Calculated properties

HSE06 hybrid DFT predicts that Sc3Zn2CdGa3O12 (Cm) (-3% uniaxial strain along [010]) has a calculated band gap Eg of 3.86 eV. r2SCAN meta-GGA gives Al4GaP7N12 (P3m1) a heat of formation of -0.03 eV/atom. PET-OMAD-S+D3(BJ) (machine-learned potential) predicts that Bi₆TeSe₅ (P3m1, no. 156) has an average volume per atom of 28.1 Å3/atom. DFT (PBEsol) gives ScTaAl2 (Pmn21) (+2% biaxial strain in the (001) plane, other dimensions held) a nearest-neighbor distance averaged over all atoms of 2.673 Å, a shortest center-to-vertex distance in the Ta coordination polyhedron of 2.709 Å and a first-shell Ta bond distance (max.) of 2.982 Å. PBEsol+U gives corundum-type chromium(III) oxide (ε_biax = -3% in the (0001) plane) a magnetic moment per atom of 0.00 Bohr magnetons per atom. DFT (PBEsol) gives cubic perovskite lead hafnate a compression modulus of 181 GPa. Experiment gives PbHfO3 (orthorhombic perovskite, Pbam) a bulk modulus of 142 GPa. SevenNet-l3i5 (machine-learned potential) predicts that Al₂LuYO₆ (I4̄2m, no. 121) has a heat of formation of -3.27 eV/atom. DFT (PBE) predicts that GeSb₂Se₄ (I4̄m2, no. 119) (remark: doubtful: it includes the strain energy of another functional's geometry) has a heat of formation of -0.15 eV/atom. MACE-MPA-0 (machine-learned potential) predicts that SrPbRu2O6 (Pmma) (Pmma order with 67% unlike pairs) has a heat of formation of -1.50 eV/atom. DFT (PBE) gives silver carbonate (P1̄, no. 2) a density of 5.186 g cm⁻³, a nearest-neighbor distance averaged over all atoms of 1.613 Å, a unit-cell parameter a of 4.652 Å, a b of 5.420 Å, a cell length c of 7.525 Å and a mean first-shell distance at the Ag site of 2.662 Å. As measured, Ag2CO3 (monoclinic, P21/m) has a density of 6.077 g/cm³ (293 K). HSE06@PBE predicts that an isolated sheet of SnGeSeTe (remark: doubtful: the step to a band edge, which was taken from another method's bands, may not hold here) has an ionization potential of 3.93 eV. DFT (PBE) gives GaB₂As₃ (Imm2, no. 44) (ε_biax = +0.5% in the (001) plane) a calculated direct band gap of 0.821 eV. PBE+D3(BJ) gives bismuth telluride (R3̄m, no. 166) (ε_biax = -0.8% in the (0001) plane) an average volume per atom of 33.4 Å3/atom. In experiments on unstrained Bi2Te3 (R-3m), the volume is 33.95 Å³/atom (diffraction). mBJ gives GeSn2N4 (P21/m) (remark: doubtful) a hole effective mass (harmonic mean over directions) of 3.759 m0. DFT (PBE) gives Cs2PbSnI6 (P4/m) (-1.2% biaxial strain in the (001) plane) a hole effective mass (harmonic mean over directions) of 0.112 m0. SevenNet-l3i5 (machine-learned potential) predicts that Zn₂MgSe₃ (P3m1, no. 156) has an isotropic shear modulus μ (Hill approximation) of 17.65 GPa, a modulus of elasticity (Hill average) of 47.42 GPa, an elastic stiffness constant C11 of 74.61 GPa, an elastic stiffness constant C12 of 40.64 GPa, an elastic stiffness constant C13 of 32.86 GPa and an elastic stiffness constant C33 of 92.46 GPa. r2SCAN meta-GGA gives an isolated sheet of mercuric iodide an ionization potential of 6.47 eV. rigid-ion Morse (force field) predicts that ordered Sn₀.₅Ge₀.₅O₂ (Cmmm, no. 65) (+1.6% strain along the [100] axis, no transverse cell relaxation) (remark: without LO-TO splitting) has a highest Γ-point phonon frequency of 896 cm-1. DFT (PBEsol) predicts that lanthanum lutetium oxide (P3m1, no. 156) (remark: doubtful) has an electron band mass of 0.95 m0. DFT (PBE) gives ordered GaTe₀.₅Se₀.₅ (Fmmm, no. 69) (ε_biax = -0.5% in the (001) plane) a unit-cell parameter a of 6.531 Å, a b of 11.27 Å, a cell length c of 11.47 Å, a density of 5.444 g cm⁻³, a nearest-neighbor distance averaged over all atoms of 2.718 Å and a shortest center-to-vertex distance in the Ga coordination polyhedron of 2.470 Å. PBEsol+U gives FePI (Pmn2₁, no. 31) (under uniaxial strain of +1% in the [010] direction) an energy relative to the unstrained structure of 0.636 meV atom⁻¹ and a longitudinal stress in uniaxial tension (+) or compression (−) of 1.205 GPa. DFT (PBE) predicts that SnAg2In (Fm-3m) (at 12 GPa) has a unit-cell parameter a of 6.765 Å, a density of 9.637 g cm⁻³ and a nearest-neighbor distance averaged over all atoms of 2.929 Å. DFT (PBE) predicts that SrBaOS (R3m, no. 160) has an elastic stiffness constant C13 of 34.22 GPa, an elastic stiffness constant C33 of 98.91 GPa, an elastic stiffness constant C44 of 32.47 GPa, a Poisson's ratio (Hill) of 0.321, a polycrystalline longitudinal elastic wave velocity vl of 4.278 km/s and a transverse acoustic velocity vT in polycrystalline form of 2.196 km/s. DFT (PBE) predicts that SnSc₂CaO₆ (R3̄, no. 148) has a calculated band gap Eg of 3.78 eV.